Calculated properties

r2SCAN meta-GGA predicts that Ti$_{5}$Zr (P-62m, hexagonal) (in the Ti$_{5}$Ta lattice) has an avg. NN distance r$_{NN}$ of 2.873 Å and an average of the 12 shortest interatomic distances from the Zr site of 2.940 Å.

HISS gives Ir5Ni (P4/mmm) a V/N of 13.3 Å³/atom.

DFT-LDA predicts that MnNi$_{7}$ (Fm-3m, cubic) has a magnetic moment of 0.93 μB/atom.

DFT (PBEsol) gives Ca$_{2}$Rh$_{3}$Cd (R-3m, rhombohedral) (in the Ca$_{2}$Rh$_{3}$Zn lattice) (remark: without LO-TO splitting) a maximum zone-center phonon frequency (no LO-TO splitting) of 317 cm^-1.

MS-PBEl gives Ca$_{3}$Ga$_{2}$O$_{6}$ (I4/mmm, tetragonal) (external pressure of 6 GPa) a calculated energy band gap of 2.06 eV.

r2SCAN meta-GGA predicts that Hf$_{2}$Sn$_{2}$O (P-3m1, trigonal) has a lowest q = 0 optical phonon frequency ν$_{opt}$ (minus sign if imaginary) of 39.04 cm^-1.

CHGNet 0.3.0 (machine-learned potential) gives In$_{4}$AlPAs$_{4}$ (Imm2, orthorhombic) (external pressure of 4.5 GPa) (remark: without LO-TO splitting) a maximum zone-center phonon frequency (no LO-TO splitting) of 300 cm^-1.

DFT-LDA gives ZrPt7 (Fm-3m) a density of states N(E) averaged over approximately E$_{F}$ ± 0.2 eV of 0.961 states/eV per atom.

HSE06 hybrid DFT predicts that BaSnO$_{2}$ (Pmmn, orthorhombic) has a calculated E$_{g}$ (direct) of 2.232 eV.

DFT (PBEsol) predicts that TaVSi (Imma, orthorhombic) has a density of states N(E) averaged over approximately E$_{F}$ ± 0.2 eV of 0.690 states/eV per atom, a G$_{VRH}$ of 109.0 GPa, an aggregate Young's modulus Y (VRH) of 280.9 GPa, a direction-averaged ω$_{p}$ of 3.291 eV, a ρ × λ (directional average) of 14.63 10⁻¹⁶ Ω m² and a Voigt-Reuss-Hill Poisson ratio ν$_{VRH}$ of 0.288.

r2SCAN+rVV10 gives Pd$_{5}$InP (P4/mmm, tetragonal) a V/N of 15.3 Å³/atom.

r2SCAN meta-GGA predicts that In4AlAs3Sb2 (Cm) has a formation enthalpy of -0.34 eV/atom.

MACE-MPA-0 (machine-learned potential) predicts that Ba2LaPdO6 (Fm-3m) has a bulk modulus of 101 GPa.

vdW-DF3-opt1 predicts that BaSiF$_{6}$ (R-3, rhombohedral) has a directionally averaged hole effective mass (harmonic mean) of 2.886 m0.

r2SCAN+D3(BJ) predicts that 3R-MoS$_{2}$ (R3m, rhombohedral) (remark: without LO-TO splitting) has a maximum zone-center phonon frequency (no LO-TO splitting) of 471 cm^-1. Measurements on MoS2 (P63/mmc) find a highest zone-centre phonon of 470 cm⁻¹ (300 K, infrared reflectivity).

rVV10 gives Ti$_{2}$Mo$_{2}$Se$_{5}$Te$_{3}$ (P3m1, trigonal) (+3% (0001) biaxial strain) a density of states N(E) averaged over approximately E$_{F}$ ± 0.4 eV of 0.426 states/eV per atom, an E$_{strain}$ of 16.58 meV/atom and an avg. in-plane stress (+ = tension) of 3.728 GPa.

PET-OMAD-S (machine-learned potential) gives NaSrP (P-62m, hexagonal) (remark: without LO-TO splitting) a maximum zone-center phonon frequency (no LO-TO splitting) of 245 cm^-1.

r2SCAN meta-GGA predicts that ordered Sr$_{0.75}$Ca$_{0.25}$S (Cmmm, orthorhombic) has a formation enthalpy of -2.47 eV/atom.

vdW-DF gives Pb$_{2}$Zn$_{2}$Se$_{3}$Te (C2, monoclinic) a formation enthalpy of -0.53 eV/atom.

DFT (PBEsol) gives Mn2As3P5 (P1) a V/N of 15.4 Å³/atom.

r2SCAN meta-GGA predicts that In$_{4}$SbPBi$_{2}$ (I-4, tetragonal) (+2% (001) biaxial strain) has an a of 6.628 Å, a c lattice constant of 12.62 Å, a density of 6.172 g/cm³, an avg. NN distance r$_{NN}$ of 2.720 Å, a min. Sb–1NN distance of 2.846 Å and a maximum first-shell bond length around antimony of 2.846 Å.

SevenNet-l3i5 (machine-learned potential) gives Cs$_{3}$RbCu$_{2}$P$_{2}$ (Pm, monoclinic) (-3.6% (100) biaxial strain) (remark: doubtful: it relaxed to a cell whose proportions differ from the given one's by over 8%) a V/N of 32.0 Å³/atom.

r2SCAN meta-GGA gives TaSi (Pnma, orthorhombic) (+1% strain along [001], no Poisson relaxation) (remark: without LO-TO splitting) a maximum zone-center phonon frequency (no LO-TO splitting) of 444 cm^-1.

HSE06 hybrid DFT gives ZrVS$_{3}$Se (P3m1, trigonal) (in the ZrSnS$_{3}$Se lattice) a magnetic moment of 0.17 μB/atom.

DFT (PBEsol) predicts that BiAlF$_{6}$ (R-3, rhombohedral) (external pressure of 4 GPa) has a V/N of 12.5 Å³/atom.

PET-MAD-S 1.6+D3(BJ) (machine-learned potential) predicts that Al$_{6}$AsP$_{3}$Sb$_{2}$ (P1, triclinic) has a G$_{VRH}$ of 38.01 GPa, an aggregate Young's modulus Y (VRH) of 96.04 GPa, a Voigt-Reuss-Hill Poisson ratio ν$_{VRH}$ of 0.263, an empirical Vickers hardness estimate of 5.739 GPa, an isotropic aggregate V$_{P}$ of 5.892 km/s and a polycrystalline shear wave velocity of 3.339 km/s.

PET-OMat-S (machine-learned potential) predicts that NaSr2LaSe4 (P2/m) has a V/N of 30.0 Å³/atom.

DFT-LDA gives CaPdF$_{6}$ (Fm-3m, cubic) a V/N of 16.9 Å³/atom. Experimentally, CaPdF6 (R-3) has a volume of 14.18 Å³/atom (diffraction).

optB86b-vdW predicts that Pt (+2.25% (111) biaxial strain) has a V/N of 15.7 Å³/atom. In the lab, unstrained Pt (Fm-3m) shows a volume of 15.09 Å³/atom (diffraction).

r2SCAN meta-GGA gives ZrPdCu (I4mm, tetragonal) a V/N of 16.3 Å³/atom.

TM predicts that NiIn$_{2}$ (Fm-3m, cubic) (in the PdIn$_{2}$ lattice) has a density of states N(E) averaged over approximately E$_{F}$ ± 0.2 eV of 0.492 states/eV per atom, a mean Fermi velocity ⟨v$_{F}$⟩ of 8.994 10⁵ m/s and a max. atomic spin moment m$_{s}$ of 0.000 μ_B.

LDA (VWN) predicts that HfTa$_{3}$Ga$_{4}$Sb$_{4}$ (I4mm, tetragonal) has a density of states N(E) averaged over approximately E$_{F}$ ± 0.4 eV of 0.536 states/eV per atom.